We ran DFT-PBE on wurtzite ZnTe (P63mc) and found that its incompressibility is 43 GPa. When ZnTe (F-43m) is measured, the bulk modulus is 50 GPa.

We ran AM05 on matlockite (PbFCl) (P4/nmm) (at 2 GPa) (remark: doubtful) and found that its hole conductivity effective mass (directional harmonic mean) is 0.900 m₀.

We ran DFT-PBE on marcasite iron ditelluride (Pnnm) and found that its volume per atom is 22 Å3/atom. In the lab, FeTe2 (Pnnm) shows a volume of 21.44 Å³/atom (diffraction).

We ran DFT-PBEsol on CdZn2O3 (Imm2) (+1.5% biaxial strain in the (001) plane, other dimensions held) and found that its average nearest-neighbor distance is 2.020 Å, its shortest bond length from Zn to its first coordination sphere is 1.980 Å and its longest Zn–neighbour distance in the first coordination sphere is 2.002 Å.

When LiF (Fm-3m) is calculated with DFT (LDA), the computed energy band gap is 9.8 eV. Measurements on it find a band gap of 13.6 eV (direct).

We ran DFT-PBEsol on a sheet of SnO (+0.8% biaxial strain in its plane) and found that its ionization potential is 5.5 eV.

We ran MACE-MPA-0 (machine-learned potential) on MoN₂Nb (P-3m1) and found that its Voigt–Reuss–Hill shear modulus is 176.3 GPa, its VRH Young's modulus is 458.8 GPa, its stiffness matrix element C11 is 599.0 GPa, its stiffness matrix element C12 is 274.8 GPa, its stiffness matrix element C13 is 221.7 GPa and its stiffness matrix element C33 is 848.3 GPa.

We ran DFT-r2SCAN on Al₂AsSb (P3m1) and found that its electron effective mass m* is 0.14 m₀.

When HfLi₂PbSe₄ (Pmm2) (at 2 GPa) is calculated with GW (G0W0@PBE), the computed energy band gap is 0.9 eV.

We ran DFT (LDA) on MgCd4Se2Te3 (I-4m2) (+1.5% uniaxial strain along [110], other dimensions held) and found that its hole conductivity effective mass (directional harmonic mean) is 0.175 m₀, its ΔE vs. the undeformed cell is 1.327 meV per atom and its uniaxial stress (tension positive) is 0.919 GPa.

When Ge₅N₈Sn (R-3m) is calculated with DFT-r2SCAN, the volume per atom is 10 Å3/atom.

We ran PET-OMAD-S (machine-learned potential) on dimolybdenum nitride (R-3m) and found that its volume per atom is 12 Å3/atom. In experiments on Mo2N (I41/amd), the volume is 11.76 Å³/atom (diffraction).